Simulation summary

crystal	symmetry	case	functional	remark	formation energy from the elements [eV per atom]	experimental value
orthorhombic OsB2	-	-	revTPSS	-	-0.22	-
CdCl2-type MnCl2	-	-	revPBE	-	-1.11	formation enthalpy = -481.3 kJ/mol (hexagonal)
orthorhombic SnGaKSe4	I222, no. 23	-	r²SCAN+D4	-	-0.83	-
C15 LaRu2	Fd-3m	-	r2SCAN meta-GGA	-	-0.10	-
AlScO3 perovskite	-	-	HSE06 hybrid DFT	-	-3.42	-
beryllonite (BeNaPO4)	-	-	r²SCAN0	-	-2.73	-
CsErZnSe3	Cmcm	-	revPBE+D3	-	-1.40	-
trigonal Bi4GeTe7	P-3m1, no. 164	-	vdW-DF2	-	-0.20	formation enthalpy = -191 kJ/mol (quantitative DTA)
beta-AlLi	Fd-3m, no. 227	-	r²SCAN+D4	-	-0.18	formation enthalpy = -48.1 kJ/mol, or -0.249 eV/atom (298 K)
CsCl-type AlCo	-	-	PET-OMATPES (a learned potential that was trained on r²SCAN), at its own relaxed structure and not DFT's	-	-0.57	formation enthalpy = -26.4 kcal/mol, or -0.572 eV/atom (298 K)
Ba2GdInTe5	Cmc21	-	r2SCAN meta-GGA	-	-1.57	-
rock-salt LiBr	Fm-3m	-	MS2	-	-1.62	formation enthalpy = -83.9 kcal/mol, or -1.82 eV/atom (NaCl type, 298 K)
L12 AlZr3	-	-	HSE06+D3	-	-0.31	-
TaPt3	P21/m	-	r²SCAN, corrected for spin-orbit coupling	-	-0.75	-
tetragonal Zn3P2S8	P-4n2, no. 118	-	PBE0	-	-0.57	-
orthorhombic InBr	Cmcm, no. 63	-	revPBE	it relaxed far from the starting structure	-0.71	formation enthalpy = -41.9 kcal/mol (298 K)
rhombohedral Zn2GeO4	R-3, no. 148	-	optB86b-vdW	-	-1.66	-
tetragonal Mo2N	I41/amd, no. 141	-	PBE+D3	-	-0.34	formation enthalpy = -69.61 kJ/mol (powder, 298 K, combustion calorimetry)
γ-Ge3N4	Fd-3m	-	HSEsol	-	-0.11	Ge3N4 (phase not stated): formation enthalpy = -15.7 kcal/mol (298 K)
KAl3(SO4)2(OH)6	R-3m	-	revTPSS	-	-1.79	formation enthalpy = -5169.7 kJ/mol (298.15 K)
hexagonal Au2Nb	P6/mmm, no. 191	-	r²SCAN0	-	-0.16	-
tetragonal Ga3Rh	P42/mnm, no. 136	-	BEEF-vdW	-	-0.38	formation enthalpy = -179 kJ/mol (by direct synthesis calorimetry)
EuVO4	I41/amd	-	r²SCAN0	-	-3.05	-
α-MoMnO4	C2/m, no. 12	-	DFT-LDA	it relaxed far from the starting structure	-2.01	formation enthalpy = -284.8 kcal/mol (298 K, solution calorimetry)
triclinic Mo2K2O7	P-1, no. 2	-	BLYP	-	-2.26	-
hexagonal Ga3Sc5	P63/mcm, no. 193	-	AM05	-	-0.54	formation enthalpy = -475 kJ/mol (give or take 0.021, by high-temperature direct synthesis calorimetry)
α-CdSO4	Pmn21	on the r2SCAN structure	RPA	-	-1.51	formation enthalpy = -933 kJ/mol, or -1.61 eV/atom (orthorhombic, 298 K)
tetragonal AuI	P42/ncm, no. 138	-	HSEsol	-	-0.08	formation enthalpy = 0 eV/atom (298 K)
cubic LaB6	Pm-3m, no. 221	-	HSE06+D3	-	-0.64	formation enthalpy = -400 kJ/mol (cubic hexaboride)
cubic NaBrO3	P213, no. 198	-	LAK	-	-0.66	formation enthalpy = -343 kJ/mol, or -0.711 eV/atom
L21 GaTiNi2	-	-	DFT (PBE)	-	-0.54	formation enthalpy = -170 kJ/mol, or -0.4405 eV/atom (298 K, direct reaction calorimetry)
Bi2Mo3O12	P21/c	-	r²SCAN+rVV10	-	-1.95	-